At the DFT (r2SCAN) level, As1 Ge1 Ni1 Zr1 (P4/nmm, No. 129) shows a density of states within about 0.4 eV of the Fermi level of 0.634 states/eV per atom.
At the DFT (r2SCAN) level, As3 Ga5 In1 Sb3 (P1, No. 1) shows a lattice constant a of 4.225 Å, a lattice constant b of 7.331 Å and a lattice constant c of 11.13 Å.
At the DFT (r2SCAN) level, a substitutional O impurity at the N site in Al1 La3 N1 (R-3m, No. 166) (1/7 substitution) shows a lattice constant a of 7.201 Å, a lattice constant c of 8.813 Å, a mean distance from the doped site to its 6 nearest neighbours of 2.572 Å and a change in volume per atom of -0.516 %.
According to hybrid DFT (HSE06), a substitutional In impurity at the Zn site (site 1 of 2) in Te1 Zn1 (Pmmn, No. 59) (1/12 substitution) has a calculated widest gap near the Fermi level of 1.319 eV and a calculated gap between filled and empty levels of 0.000 eV. Experiment gives undoped Te1 Zn1 (F-43m) a band gap of 2.39 eV (2 K).
According to DFT (r2SCAN), the (010) face of Ag1 In1 Mg2 S4 (Cm, No. 8) (4.1-Å-thick slab) has an ionization energy of 6.18 eV.
According to r²SCAN+rVV10, a sheet of MnPtSe4 (C2/m) (2 layers) (remark: not the ground state) has a calculated band gap of 0.00 eV.
At the hybrid DFT (HSE06) level, ordered Hg0.5Zn0.5Te (P1, No. 1) shows a calculated widest gap near the Fermi level of 0.869 eV and a calculated gap between filled and empty levels of 0.869 eV.
According to DFT (LDA), CuTeSeCl (P21/c) has a hole mass (harmonic mean over directions) of 2.069 m_e.
At the hybrid DFT (HSE06) level, Mg2AgO6I (R3) shows a calculated gap between filled and empty levels of 2.325 eV.
At the DFT-PBEsol level, the (110) face of Al1 Si1 Y1 (I41md, No. 109) (5.7-Å-thick slab) shows a surface energy of 1.26 J/m².
According to hybrid DFT (HSE06), Hf4 Ni3 P8 (P-4m2, No. 115) has a bulk modulus of 167 GPa.
According to DFT (r2SCAN), the (010) face of Al3 As1 B2 P4 (Cm, No. 8) (5.3-Å-thick slab) has a calculated band gap of 0.18 eV.